Computed values

Calculations on orthorhombic BaZrTi2O7 (space group Imma) with B3LYP yield a calculated minimum direct band gap of 4.246 eV. With PBEsol, we obtain for orthorhombic Ca2ZnO3 (space group Immm) (+1.2% biaxial strain in the (001) plane) a calculated minimum direct band gap of 2.812 eV. Calculations on beta-molybdenum disilicide (space group P6_222) (+2.4% biaxial strain in the (0001) plane) with PBEsol (remark: doubtful: the gap is so narrow that the bands may be crossed or inverted) yield a calculated minimum direct band gap of 0.372 eV. With HSE06@PBE, we obtain for trigonal YLuAl2O6 (space group P-3m1) (+1.6% biaxial strain in the (10-10) plane, other dimensions held) a calculated minimum direct band gap of 5.369 eV. Measurements on unstrained Ta2O5 (Amm2) find a band gap of 4.0 eV (powder, diffuse reflectance). Calculations on B-tantala (-1.2% biaxial strain in the (001) plane) with PBEsol yield a calculated minimum direct band gap of 3.373 eV. Calculations on hexagonal KZnSb (space group P6_3mc) with HSE06 yield a calculated minimum direct band gap of 0.891 eV. Calculations on cubic RbLiTa2O6 (space group Fm-3m) (at 2.5 GPa) with PBE0@PBE yield a calculated minimum direct band gap of 4.680 eV. Experiment gives SnSe (Pnma) a smallest direct gap of 1.2 eV (orthorhombic, 300 K). With GW (G0W0@PBE), we obtain for α-tin monoselenide (space group Pnma) a calculated minimum direct band gap of 0.954 eV. Calculations on a 2D sheet of GeS (germanium monosulfide) (-1.5% biaxial strain in its plane) with HSE06@PBE yield a calculated minimum direct band gap of 2.479 eV. Calculations on cubic KSrHfBiO6 (space group F-43m) (+2.25% biaxial strain in the (001) plane, other dimensions held) with vdW-DF-cx yield a calculated minimum direct band gap of 0.607 eV. With B3LYP, we obtain for tetragonal MgSnO3 (magnesium metastannate) (space group P4mm) a calculated minimum direct band gap of 3.206 eV. With PBE0@PBE, we obtain for monoclinic InAl3N4 (space group Cm) a calculated minimum direct band gap of 3.969 eV. With r²SCAN+rVV10, we obtain for trigonal PbCdTe2 (space group P3m1) a calculated minimum direct band gap of 1.557 eV. With PBE, we obtain for ZrSnSe4 (space group I-4) a calculated minimum direct band gap of 1.107 eV. Experimentally, GaTe0.5Se0.5 (alloy, monoclinic, C2/m) has a band gap of 1.8 eV (nanostructure, photoluminescence). Calculations on Ga2TeSe (space group R3m) (-1% biaxial strain in the (0001) plane) with HSE06@PBE (remark: doubtful: the step to a band edge, which was taken from another method's bands, may not hold here) yield a calculated minimum direct band gap of 0.906 eV. With HSE06, we obtain for a sheet of MoS3 a calculated minimum direct band gap of 1.407 eV.